Fe2Pt3Mn3 in P4mm by GGA-PBEsol (remark: doubtful) => V/N 12.6 Å3/atom
Si-I by r2SCAN meta-GGA => V/N 20.2 Å3/atom; vs observed: volume = 20.02 Å³/atom (298 K, diffraction)
Ga4P3N in Cm, +2.4% biaxial strain in the (010) plane by GGA-PBE => V/N 19.1 Å3/atom
ordered Zn0.5Hg0.5Se0.5Te0.5 in Pmm2 by PET-OMat-S (machine-learned potential) => V/N 30.0 Å3/atom
SiGe5C2 in P3m1 by rev-vdW-DF2 => V/N 16.6 Å3/atom
Pb2CGe in Cm by r2SCAN meta-GGA => V/N 24.8 Å3/atom
Sr2PdO3 in Immm by GGA-PBEsol => V/N 14.8 Å3/atom; vs observed: volume = 15.10 Å³/atom (diffraction)
ThCr2Si2-type BaRu2As2, -1.5% biaxial strain in the (001) plane by GGA-PBE => V/N 21.5 Å3/atom
wurtzite GaN by GFN1-xTB (tight binding) => V/N 13.0 Å3/atom; vs observed: volume = 11.52 Å³/atom (diffraction)
Au3Ag2Sn in C2/m, -1.2% biaxial strain in the (001) plane by GGA-PBEsol => V/N 17.6 Å3/atom
Pd3Rh3SbBi5 in Cm by GGA-PBE => V/N 22.1 Å3/atom
B2 MgSc in Pm-3m, +0.8% uniaxial strain along [110] by PET-MAD-S 1.6 (machine-learned potential) => V/N 23.5 Å3/atom
Zr2CN in P4/mmm by r2SCAN meta-GGA => V/N 12.6 Å3/atom
rock salt LaTe by DFT-LDA => V/N 32.3 Å3/atom; vs observed: volume = 33.32 Å³/atom (diffraction)
NbN in I41md by r2SCAN meta-GGA => V/N 10.9 Å3/atom; vs observed: NbN (Fm-3m): volume = 10.52 Å³/atom (diffraction)
KBiHf2O6 in Amm2, +1.6% biaxial strain in the (001) plane by GGA-PBE => V/N 14.7 Å3/atom